DFT results

* tetragonal BaNi3Si [P4/nmm], at the lattice parameters of BaAu3Si: DFT-HSE06 largest atomic spin magnetic moment 0.912 μB
* hexagonal LuIrAl [P-62m]: DFT-r2SCAN atomic volume 18 Å³ per atom
* rhombohedral BaTiH4 [R-3m]: HISS electronic density of states near the Fermi level (within about 0.2 eV) 0.279 states/eV per atom, GH 32.08 GPa, E_VRH 82.23 GPa, single-crystal elastic constant C11 77.91 GPa, single-crystal elastic constant C12 39.21 GPa, single-crystal elastic constant C13 48.38 GPa
* triclinic Cr3As2O8 [P-1], at the lattice parameters of Cu3As2O8: DFT-r2SCAN (remark: doubtful: two programs disagree under PBEsol) largest atomic spin magnetic moment 3.224 μB
* rhombohedral RaSnCl6 [R-3]: DFT-r2SCAN theoretical Eg^dir 3.272 eV
* monoclinic Sr3Zn4Si2 [C2/m]: SCAN+rVV10 theoretical Eg 0.0 eV
* monoclinic Pd3Bi2Se2 [C2/m], under uniaxial strain of +1.5% in the [001] direction: DFT-PBEsol theoretical Eg 0.0 eV; vs experiment: unstrained Pd3Bi2Se2 (C2/m): band gap 0 eV (a metal, no gap)
* tetragonal AgInTe2 [I-42d]: HSEsol theoretical Eg 0.9 eV; vs experiment: band gap 0.95 eV (300 K, thermal gap)
* MnFe2Co [I4/mmm]: SevenNet-l3i5 (machine-learned potential) ΔHf 0.0 eV/atom
* trigonal Cr2PdTe6 [P-31m]: PBEsol+DMFT largest paramagnetic-state d-shell local moment at long times 3.058 μB, largest instantaneous d-shell magnetic moment 3.330 μB
* rhombohedral SrAl2ZrO6 [R32]: DFT-HSE06 atomic volume 10 Å³ per atom
* monoclinic LaSc3As4S4 [Pm]: DFT-r2SCAN theoretical Eg^dir 0.615 eV
* trigonal CdZn2O3 [P3m1], +1.5% equibiaxial strain in (10-10): DFT-r2SCAN atomic volume 13 Å³ per atom
* Mg3MoN4 [Pmn21], -0.75% biaxial strain in the (010) plane: DFT-PBEsol (remark: doubtful) effective mass of electrons 2.09 m_0
* cubic Pb7SnSe8 [Fm-3m], +1% equibiaxial strain in (001): DFT-r2SCAN energy relative to the unstrained structure 2.352 meV atom⁻¹, average in-plane stress (tensile positive) 1.307 GPa
* In2Ga3Al3As8 [P3m1], P3m1 order with 30% unlike pairs: DFT-r2SCAN ΔHf -0.5 eV/atom